Calculated properties

Within GGA-PBEsol, ⅔ SiH3 + ⅓ Cl on Si(111) at −2% strain is found to have a grafting energy of -0.181 eV per site.
CaGeCl6 in P312 was studied in HSE06 hybrid DFT, where its calculated smallest direct band-gap energy Eg,dir equals 3.89 eV.
The (010) surface of YGeCl5 in C2/m was studied in r2SCAN+D4 (remark: perhaps lowered by a distortion), where its surface energy γ equals 0.1 J/m².
Within HSE06+D3, SrInIO6 in P312 is found to have a calculated smallest direct band-gap energy Eg,dir of 4.43 eV, a ρ of 5.46 g/cm³ and an energy relative to competing phases of 6 meV atom⁻¹.
Within r2SCAN+rVV10, Ca2AlF7 in C2/m is found to have a cell volume per atom of 13 Å³/atom. Experiment gives Ca2AlF7 (Pnma) a volume of 12.84 Å³/atom (diffraction).
LaNiBi in P63/mmc was studied in r2SCAN+rVV10, where its magnetic moment per atom equals 0.0 μB per atom.
the Th5Pb4(10-10) surface in P63/mcm was studied in r2SCAN meta-GGA (remark: on (10−10), nearest to Th), where its r2SCAN energy of H2 fragments coadsorbed on neighboring sites equals -1.24 eV.
Ba2OsH6 in Fm-3m was studied in r2SCAN meta-GGA, where its magnetic moment per atom equals 0.0 μB per atom.
Within PBE, Cu3Au alloyed with 1.5% Be occupying Au sites is found to have an APB energy on the glide plane of 94 mJ/m², an anti-phase boundary (APB) energy on the cross-slip plane of -10 mJ/m² and a solute-induced change in lattice parameter of -0.279 %.
Within GGA-PBEsol, scheelite-type BaWO4 in I41/a is found to have a cell volume per atom of 16 Å³/atom.
LiBiO3 in R-3 was studied in HSE06 hybrid DFT, where its calculated smallest direct band-gap energy Eg,dir equals 2.87 eV. When LiBiO3 (Pccn) is measured, the optical gap is 1.8 eV (diffuse reflectance).
The (111) surface of Ni2HfGa in Fm-3m (no spin) was studied in r2SCAN meta-GGA, where its electron work function equals 4.9 eV.
thorianite (thoria) was studied in HSE06 hybrid DFT, where its calculated smallest direct band-gap energy Eg,dir equals 6.23 eV. In experiments on it, the band gap is 5.4 eV (fluorite (cubic), single crystal, spectroscopic ellipsometry).
Li3ScBr6 in C2 was studied in HSE06 hybrid DFT, where its formation energy per atom equals -1.8 eV/atom.
Within PBEsol, In2O3: In2O3 with 1 N and 2 Sn added, and 2 In removed, in charge state +1, structure 574de1 is found to have an E_rel (start = 0) of -0.41 eV.
Be-doped GaAs (10^19.28 cm⁻³) grown at 550 °C with an anion share of 0.7 was studied in r2SCAN (remark: in holes, at the solubility limit), where its log10 of the maximum achievable doping in cm⁻³ equals 20.22.
Li2NH in Cmcm was studied in r2SCAN+rVV10, where its cell volume per atom equals 8 Å³/atom.
Within r2SCAN meta-GGA, BaHgF4 in R-3m is found to have a formation energy per atom of -2.9 eV/atom.
The (100) surface of CaAuBi in F-43m was studied in r2SCAN+rVV10, where its surface energy γ equals 0.8 J/m².
Within band-to-band tunnelling in the simulated diode, from HSE06-matched PBE bands, a 1.4-micrometre layer of Al3GaAs3P containing 1 × 10¹⁵ dopant atoms per cubic centimetre (remark: an upper limit) is found to have a tunneling current density at breakdown (log10) of -20 A/cm².
Within r2SCAN meta-GGA, LaPd3Ga2 in P6/mmm is found to have a cell volume per atom of 18 Å³/atom.
Within GGA-PBE, Au on Pd(100) at −2% strain, at 330 K and 0.5 ML/s is found to have a step-down barrier E_down of 0.483 eV.
Within GGA-PBEsol, the HfN gate on 2.1 nm HfO2 with a 0.5 nm SiO2 interfacial layer, 3 N in the oxygen plane and 4 Mo in the plane of contact is found to have a separation work of 7.22 J/m².
Si: the Si(001) surface with 2 F added, structure 58cebb was studied in PBEsol, where its E_rel (start = 0) equals -0.33 eV.